We ran r²SCAN on triclinic Sc2ZrTaN5 in P-1 and found that its computed band gap is 1.05 eV.
We ran r²SCAN on tetragonal SrCaFe3RuSi4 in P4/nmm and found that its computed band gap is 0.00 eV.
When triclinic Ag11Mg11Fe3AlO3F39 in P1 is calculated with HSE, the computed band gap is 2.19 eV.
When orthorhombic HfTaN3 in Pnma is calculated with r²SCAN, the computed band gap is 0.00 eV.
When triclinic (NO2)2Zr4(NO3)(PO4)2F11 in P1 is calculated with r²SCAN, the computed band gap is 2.64 eV.
When monoclinic BaVRuH6 in Cc is calculated with r²SCANh, the computed band gap is 1.87 eV.
We ran r²SCAN+rVV10 on cubic NaGaSn7 in P-43m and found that its computed band gap is 0.00 eV.
When hexagonal tantalum mononitride (TaN) in P-6m2 is calculated with GGA-PBEsol, the computed band gap is 0.00 eV. Measurements on TaN (ε, hexagonal, P-62m) find a band gap of 0 eV (a metal, no gap).
We ran evGW0 on tetragonal KAuSe2 in P4/mbm and found that its computed band gap is 2.02 eV.
We ran r²SCAN+rVV10 on monoclinic Au2SbSe3 in C2/c and found that its computed band gap is 0.33 eV.
We ran r²SCAN on monoclinic NiB3 in C2/m and found that its computed band gap is 0.00 eV.
When SrC2 in P2 is calculated with HSE, the computed band gap is 0.73 eV.
When orthorhombic ZnHfWO6 in Pbcn (start: r²SCAN) is calculated with GW (G₀W₀@r²SCAN), the computed band gap is 5.30 eV.
We ran HSE on cubic V2SiO4 in Fd-3m and found that its computed band gap is 3.07 eV.
We ran HSE on tetragonal BaCaCl4F16 in I-4 and found that its computed band gap is 5.24 eV.
When monoclinic In2TeSe4 in C2 is calculated with r²SCAN+rVV10, the computed band gap is 1.17 eV.
When spinel MgAl2Se4 is calculated with r²SCAN, the computed band gap is 2.20 eV.
We ran HSE on Rb6MgSi8 in Pa-3 and found that its computed band gap is 2.46 eV.
We ran r²SCAN on trigonal Ba2CrRuO6 in P-3m1 and found that its computed band gap is 0.73 eV.
When monoclinic CaScAlSiO6 in P2_1/c is calculated with HSE, the computed band gap is 6.95 eV.
We ran HSE on orthorhombic Zn2VN3 in Cmc2_1 and found that its computed band gap is 2.35 eV. As measured, Zn2VN3 (alloy, P63mc) has a band gap of 2.15 eV (film, optical transmittance edge).
When orthorhombic NbMnCo in Cmcm is calculated with r²SCAN, the computed band gap is 0.00 eV.
We ran DD-RSH-CAM with spin-orbit coupling on triclinic Sc2Ge2TeF13 in P-1 and found that its computed band gap is 4.21 eV.
When trigonal Ba5P2F4 in P3m1 is calculated with HSE, the computed band gap is 1.69 eV.
When barite-type cesium perchlorate (non-spin-polarized) is calculated with r²SCAN, the computed band gap is 6.58 eV.
When tetragonal SiTe4 in P-4 is calculated with r²SCAN, the computed band gap is 0.68 eV.
We ran r²SCANh on hematite (iron(III) oxide) and found that its computed band gap is 2.86 eV. Experimentally, it has a band gap of 2.1 eV (hematite, n-type).
When tetragonal calcium fluoride (CaF2) in I4_1/amd is calculated with an optimally tuned hybrid, the computed band gap is 12.45 eV. In the lab, CaF2 (Fm-3m) shows a band gap of 12.0 eV.
When tetragonal AgTiF6 in P4/m is calculated with HSE, the computed band gap is 2.63 eV.
When monoclinic BAsO3Se in C2/m is calculated with r²SCAN+rVV10, the computed band gap is 0.00 eV.
We ran r²SCAN on Ni2Pd5Cu4Au in Pmma and found that its computed band gap is 0.00 eV.
When RaSiF6 in F-43m is calculated with r²SCAN, the computed band gap is 8.36 eV.